CaCdMg$_{2}$SeTe$_{3}$ in No. 71 was studied in GGA-PBEsol, where its formation energy equals -0.9 eV/atom.
Within r²SCAN+D3(BJ), the Ca$_\text{Rh}$ defect in RhTi$_{2}$ in No. 139 (11.1% Ca) is found to have a density of states within about 0.4 eV of the Fermi level of 0.712 states/eV per atom.
an AsF$_{5}$ORb$_{2}$(100) slab in No. 107 (5.9 Å film) was studied in HSE, where its surface energy equals 0.1 J/m2.
WZ AlAs was studied in HSE, where its computed band gap equals 2.4 eV. Experimentally, AlAs (F-43m) has a band gap of 2.13 eV (indirect).
Within r²SCAN+D3(BJ), the (110) surface of TiGeO4 in C2/m (3.5 Å film) is found to have a computed smallest direct gap of 3.331 eV.
an AlP(001) slab in No. 136 (3.9 Å film) was studied in PBEsol+D3(BJ) (remark: doubtful: it includes the strain energy of another functional's geometry), where its surface energy equals 1.1 J/m2.
Within B3LYP, the I$_\text{Se}$ defect (4-fold site) in CdCeCsSe$_{3}$ in No. 63 (1 in 18) is found to have a net spin moment of the cell of 7 μB and a largest spin moment on one atom of 1.001 μB.
GeMg$_{4}$O$_{8}$Sn in No. 216 was studied in HSE, where its computed band gap equals 4.5 eV.
Within r²SCAN+rVV10, AgAl$_{2}$Co$_{2}$ in No. 160 (remark: doubtful: the run may have ended in a false, metastable or unconverged electronic or spin state) is found to have a density of states within about 0.4 eV of the Fermi level of 0.592 states/eV per atom and a spin polarisation near the Fermi level of -43.09 %.
The neutral V$_\text{Co}$ defect in Ag$_{3}$Co$_{2}$CuSn$_{2}$ in No. 166 (32-atom cell) was studied in PBEsol+DMFT, where its largest lasting moment of a d shell in the paramagnet equals 0.412 μB and its largest instantaneous moment of a d shell equals 1.397 μB.
Cu$_{5}$O$_{8}$Zn in No. 216 was studied in HSE (remark: doubtful), where its largest spin moment on one atom equals 0.997 μB.
Within HSE, a neutral Hf-on-Rh antisite in HfRh2Ga in P4/mmm (32-atom cell, from the pure elements) (remark: doubtful: it includes the strain energy of another functional's geometry) is found to have a formation energy of 2.7 eV.
Within GGA-PBEsol, a Br$_{4}$CaLi$_{2}$(110) slab in No. 12 (16.2 Å film) is found to have a computed band gap of 4.5 eV.
Within PBEsol+SOC, an AgAu$_{2}$Mn(100) slab in No. 119 (4.0 Å film) is found to have a computed band gap of 0.0 eV.
Au$_{3}$MoPd$_{12}$ in No. 123 was studied in GAM, where its density of states within about 0.4 eV of the Fermi level equals 1.114 states/eV per atom.
Within HSE, an AgCl$_{3}$Mg(010) slab in No. 11 (13.0 Å film) (remark: doubtful: it includes the strain energy of another functional's geometry) is found to have a surface energy of 0.2 J/m2.
a GePt$_{2}$Y(11$\bar{2}$0) slab in No. 194 (10.8 Å film) was studied in GGA-PBEsol, where its computed band gap equals 0.0 eV.
Within LDA, a (110) slab of AsRhTi (about 8 Å thick (on the ordered crystal's own axes), with P for the outermost As) is found to have an ionization potential of 4.3 eV.
The (101) surface of Ag7Cu3 in P4/mmm (8.5 Å film) was studied in HSE (remark: doubtful), where its work function equals 4.1 eV.
Within HSE06+D3, a 2D sheet of Se$_{2}$Zr in No. 187 (1 layer) is found to have a computed smallest direct gap of 1.913 eV. As measured, bulk Se2Zr (P-3m1) has a smallest direct gap of 1.61 eV.
The Al$_\text{O}$ defect in O$_{6}$Ru$_{2}$Sr in No. 162 (5.56% Al) was studied in GGA-PBEsol, where its reflectance at 589 nm equals 9.504 %, its refractive index at 589 nm equals 1.797, its extinction coefficient at 589 nm equals 0.346, its refractive index at 193 nm equals 2.217 and its extinction coefficient at 193 nm equals 1.464.
IrPtSi$_{2}$Zr$_{2}$ in No. 31 was studied in GGA-PBEsol, where its volume equals 16 Å³/atom.
HgMgSeTe in No. 6 was studied in WC, where its formation energy equals -0.6 eV/atom.
The neutral V$_\text{S}$ defect (site 3 of 5) in Cd$_{4}$Mg$_{2}$S$_{5}$Se in No. 8 (36-atom cell) was studied in DD-r²SCANH, where its computed widest gap near the Fermi level equals 3.475 eV and its computed gap between filled and empty levels equals 3.475 eV.
InLiO$_{6}$Si$_{2}$ pyroxene was studied in r²SCAN, where its formation energy equals -2.7 eV/atom.
Within r²SCAN, a GeMgMn(100) slab in No. 129 (5.7 Å film) is found to have a magnetic moment of 1.1 μB/atom.
Within r²SCAN, the neutral V$_\text{Hf}$ defect in Al$_{2}$CaCu$_{4}$Hf in No. 187 (32-atom cell) is found to have a density of states within about 0.4 eV of the Fermi level of 0.416 states/eV per atom.
Within r²SCAN+rVV10, the (110) surface of Nb5In in P4/mmm (9.6 Å film) (remark: doubtful: it includes the strain energy of another functional's geometry) is found to have a surface energy of 2.3 J/m2.
The Mn$_\text{Si}$ defect in wurtz-stannite Cu$_{2}$HgS$_{4}$Si (1 in 4) was studied in GGA-PBEsol, where its computed gap between filled and empty levels equals 0.000 eV and its computed widest gap near the Fermi level equals 0.385 eV.
a Cd$_{2}$SeTe(110) slab in No. 122 (4.4 Å film) was studied in BLYP, where its ionization potential equals 5.4 eV.
Bi substituting for Se in wurtzite MgSe in P63mc (1 in 36) was studied in GGA-PBEsol, where its net spin moment of the cell equals 1 μB and its largest spin moment on one atom equals 0.305 μB.
A neutral H interstitial in Ba4SrSn3O12 in Im-3m (40-atom cell) was studied in HSE (remark: doubtful: a missing or small moment may come from starting with too little spin, or none), where its density of states within about 0.4 eV of the Fermi level equals 0.618 states/eV per atom.